{"compound": "Ti₂MnRh₂CoAl₂", "space_group": "P4̄m2, no. 115", "method": "DFT-HSE06", "calculated band gap [eV]": 0.0}
{"compound": "BeHgGe₂N₄", "space_group": "C222, no. 21", "method": "DFT-HSE06", "remark": "doubtful", "calculated band gap [eV]": 0.3}
{"compound": "Cu₃AlTe₄", "space_group": "I4̄2m, no. 121", "system": "uniaxially strained by +2% along [001]", "method": "DFT-r2SCAN", "calculated band gap [eV]": 0.0}
{"compound": "Cd₆S₂Se₃Te", "space_group": "Cm, no. 8", "system": "under biaxial strain of -1.6% in the (001) plane", "method": "DFT-r2SCAN", "calculated band gap [eV]": 0.8}
{"compound": "NaScS₂", "space_group": "R3̄m, no. 166", "system": "uniaxially strained by -3% along [112̄0]", "method": "DFT-HSE06", "calculated band gap [eV]": 2.4}
{"compound": "Rb2TeCl4Br2", "space_group": "I4/mmm", "method": "DFT-PBEsol", "calculated band gap [eV]": 2.1}
{"compound": "WN", "space_group": "I4₁md, no. 109", "method": "DFT-HSE06", "calculated band gap [eV]": 0.0}
{"compound": "C₃H₆Te", "space_group": "P2₁/c, no. 14", "method": "DFT (LDA)", "calculated band gap [eV]": 0.8}
{"compound": "antifluorite Mg₂C", "system": "under biaxial strain of -1.5% in the (001) plane", "method": "DFT-r2SCAN", "calculated band gap [eV]": 1.1}
{"compound": "TiSeS4", "space_group": "P2/m", "method": "r²SCAN+D3(BJ)", "calculated band gap [eV]": 0.6}
{"compound": "Pb₆SSeTe₄", "space_group": "Cm, no. 8", "system": "(100)-plane biaxial strain: -3%, cell clamped out of plane", "method": "DFT-r2SCAN", "calculated band gap [eV]": 0.6}
{"compound": "1T-NbS₂", "system": "uniaxially strained by -2.4% along [11̄00]", "method": "OFR2", "calculated band gap [eV]": 0.0, "experiment": "unstrained NbS2 (P63/mmc): band gap 0 eV (a metal, no gap)"}
{"compound": "TiS3", "space_group": "P21/m", "system": "+4.5% shear strain between [010] and [001]", "method": "HSE06+D3", "calculated band gap [eV]": 1.0, "experiment": "unstrained TiS3 (P21/m): band gap 1.3 eV"}
{"compound": "PtCu₃Al", "space_group": "Imm2, no. 44", "method": "HISS", "calculated band gap [eV]": 0.0}
{"compound": "ordered HgS₀.₇₅Te₀.₂₅", "space_group": "Pm, no. 6", "system": "keeping the Cd₄S₃Te lattice", "method": "DFT-r2SCAN", "calculated band gap [eV]": 0.0}
{"compound": "CaZnSi", "space_group": "P6₃/mmc, no. 194", "method": "LAK", "calculated band gap [eV]": 0.0}
{"compound": "TiS", "space_group": "P6̄m2, no. 187", "system": "at a pressure of 16 GPa", "method": "DFT (LDA)", "calculated band gap [eV]": 0.0}
{"compound": "Tl₂ZnF₄", "space_group": "I4/mmm, no. 139", "system": "(001)-plane biaxial strain: +2%, cell clamped out of plane", "method": "DFT-HSE06", "calculated band gap [eV]": 5.0}
{"compound": "Sb₂Te₃", "space_group": "R3̄c, no. 167", "system": "uniaxially strained by -2% along [11̄00]", "method": "r²SCANh", "calculated band gap [eV]": 1.0, "experiment": "unstrained Sb2Te3 (R-3m): band gap 0.3 eV (300 K)"}
{"compound": "Rb₂MnBr₄", "space_group": "Fmmm, no. 69", "system": "uniaxially strained by -1% along [001]", "method": "DFT-HSE06", "calculated band gap [eV]": 4.5}
{"compound": "Ge2Si3", "space_group": "Imma", "method": "LAK", "calculated band gap [eV]": 0.9}
{"compound": "Hg3Zn2S2Te3", "space_group": "Imm2", "method": "DFT (LDA)", "calculated band gap [eV]": 0.0}
{"compound": "Ag4Au5Zn", "space_group": "P2/m", "system": "+1% uniaxial strain along [100], other dimensions held", "method": "HSE03+SOC", "calculated band gap [eV]": 0.0}
{"compound": "VAu₂", "space_group": "Immm, no. 71", "method": "HISS", "remark": "not the ground state", "calculated band gap [eV]": 0.0}